ordered Hf0.5Zr0.5Zn2 in Immm, orthorhombic by r²SCAN => formation energy -0.3 eV/atom
Ba2PtCuZn6 in Fm-3m, cubic by r²SCAN => volume 23 Å³/atom
Sc7Ge2Te2 in Imm2 by PET-MAD-S 1.6 (machine-learned potential) => shear modulus (Hill average) 40.05 GPa, Young's modulus (Hill average) 101.4 GPa, Poisson's ratio (Hill average) 0.266, longitudinal speed of sound in a polycrystal 5.103 km/s, transverse speed of sound in a polycrystal 2.880 km/s, elastic Debye temperature 338.6 K
Rb2CoF4 in I4/mmm, tetragonal by GGA-PBEsol => density of states within about 0.2 eV of the Fermi level 0.757 states/eV per atom, spin polarisation near the Fermi level -100 %, largest spin moment on one atom 2.672 μB
Ti3In2 in R-3m by LAK (remark: doubtful) => magnetic moment 0.3 μB/atom
Sc2FeVO6 in R3, rhombohedral by GGA-PBEsol (remark: doubtful) => density of states within about 0.2 eV of the Fermi level 0.391 states/eV per atom, spin polarisation near the Fermi level -100 %, largest spin moment on one atom 3.455 μB
W in Im-3m, -1% uniaxial strain along [110] by EAM (force field) => volume 15 Å³/atom [measured: unstrained W (Im-3m): volume 15.85 Å³/atom (diffraction)]
ordered Cd0.8Hg0.2S0.8Te0.2 in Cm, monoclinic, +1.6% biaxial (001) strain at constant perpendicular cell length by r²SCAN (remark: doubtful: two programs disagree under PBEsol) => energy relative to the unstrained cell 4.553 meV/atom
Mg2Cd2S3Se in Pmm2 by CAM-B3LYP => theoretical band gap 5.6 eV
Hf2NbSnS8 in P2/m, monoclinic by BEEF-vdW => density of states within about 0.4 eV of the Fermi level 0.291 states/eV per atom
Li2CuIn in F-43m, cubic by GGA-PBEsol => density of states within about 0.2 eV of the Fermi level 0.320 states/eV per atom, mean Fermi velocity 10.02 10⁵ m/s, shear modulus (Hill average) 28.23 GPa, Young's modulus (Hill average) 72.15 GPa, elastic constant C11 71.32 GPa, elastic constant C12 45.53 GPa
ordered CdAl1.5Ga0.5Se4 in C2, monoclinic by GGA-PBEsol => formation energy -0.7 eV/atom
Al2SnS in I-42d by GGA-PBEsol => elastic constant C13 43.48 GPa, elastic constant C33 81.06 GPa, elastic constant C44 33.12 GPa, Poisson's ratio (Hill average) 0.305, longitudinal speed of sound in a polycrystal 5.056 km/s, transverse speed of sound in a polycrystal 2.677 km/s
BiIrF6 in R-3, rhombohedral by MS-PBEl => hole mass (harmonic mean over directions) 2.643 m_e
Mo3Sb7 (molybdenum antimonide) in Im-3m, cubic, uniaxially strained by +2% along [001] by rSCAN => density of states within about 0.4 eV of the Fermi level 0.791 states/eV per atom
K2NaTa3O9 in P-3m1, trigonal, -1.6% biaxial strain parallel to (0001) by HSE => volume 12 Å³/atom
TiMoPt4Ag2 in P-4m2, tetragonal by GGA-PBEsol => magnetic moment 0.4 μB/atom
Hf2Sn3S6Se4 in P3m1, trigonal, under an applied pressure of 1 GPa by rev-vdW-DF2 => volume 23 Å³/atom
ordered Y2Sn2.5Ge0.5 in C2/m, monoclinic by PET-MAD-S 1.6 (machine-learned potential) => bulk modulus 62 GPa
CsO2Cl in Cmcm by HSE => theoretical band gap 4.4 eV
HfZrTaTe6 in P3m1, trigonal by MN12-SX => density of states within about 0.2 eV of the Fermi level 0.252 states/eV per atom
Hf8W in I4/mmm, tetragonal by vdW-DF3-opt1 => density of states within about 0.2 eV of the Fermi level 1.516 states/eV per atom
V2NbGe2 in P4/mbm, tetragonal by r²SCAN+SOC => volume 15 Å³/atom
HfGe2Si3N8 in Pm, monoclinic by r²SCAN => theoretical smallest direct gap 3.102 eV
Ca3Cu2Be2P4 in P-3m1, trigonal by PET-OMAD-S (machine-learned potential) (remark: without LO-TO splitting) => highest zone-center phonon 536 cm-1
Sr2SnS3 in C2/m, monoclinic by r²SCAN => electron effective mass 0.44 m_e
C28H26Sn2 in P-1, triclinic by TASK => electron effective mass 3.07 m_e
Co4PdCu in P-6, hexagonal, same cell size and shape as Co4NiCu by DFT-LDA => density of states within about 0.2 eV of the Fermi level 0.864 states/eV per atom, spin polarisation near the Fermi level -65.70 %, largest spin moment on one atom 1.614 μB, magnetocrystalline anisotropy (positive for an easy axis) 0.035 meV/atom, magnetocrystalline anisotropy per volume (positive for an easy axis) 0.559 MJ/m³, orbital moment of the most magnetic element 0.062 μB
NaMnAsO4 in I-4, tetragonal, parallel magnetic moments by HSE => largest spin moment on one atom 4.503 μB
BaSrHgP2 in Cmc21, orthorhombic by DFT-LDA => formation energy -1.0 eV/atom
CH7P7O4 in Pc, monoclinic, +1% biaxial strain parallel to (100) by rVV10 => theoretical band gap 1.2 eV
ordered CsCuCdSe1.5S0.5 in Cm, monoclinic, uniaxially strained by +2.25% along [100] by r²SCAN => energy relative to the unstrained cell 1.039 meV/atom, uniaxial stress, positive in tension 0.502 GPa